compound; symmetry; case; functional; remark; V/N [A^3/atom]; expt.
Al1 As1 Ga3 N3; No. 6; -; GGA-PBEsol; -; 13.5; -
Ge5 Pb3 Se2 Te6; No. 8; +1% uniaxial strain along [100]; GGA-PBEsol; -; 27.8; -
Bi-IV; Cmce; -3% uniaxial strain along [010]; HSEsol; -; 30.2; unstrained Bi (R-3m): volume 35.38 Å³/atom (diffraction)
Co1 Nb1; No. 221; -; r²SCAN; -; 14.6; -
Ag1 Eu2 Pd2; No. 15; -; MACE-MPA-0 (machine-learned potential); -; 23.9; -
Ti2SiMoC4; C2/m; -; HSE; -; 9.6; -
Bi2 Pb1 S4; No. 166; -2% biaxial strain in the (0001) plane; rev-vdW-DF2; -; 25.7; unstrained Bi2 Pb1 S4 (Pnma): volume 25.19 Å³/atom (diffraction)
carbon dioxide (CO2); No. 167; -; MACE-MPA-0+D3(BJ) (machine-learned potential); -; 16.2; CO2 (Pa-3): volume 14.82 Å³/atom (150 K, diffraction)
Fe2 Mn5 Pd7; No. 123; -; r²SCAN; not the ground state; 14.8; -
zincblende magnesium telluride; -; -; DFT-LDA; -; 32.5; MgTe (P63mc): volume 32.42 Å³/atom (diffraction)
MgCdHg2Se4; I-42m; +2% biaxial strain in the (110) plane; r²SCAN; -; 29.1; -
Ru1 Ta1; No. 123; +0.5% biaxial strain in the (100) plane; GGA-PBEsol; -; 15.6; unstrained Ru1 Ta1 (P4/mmm): volume 15.37 Å³/atom (diffraction)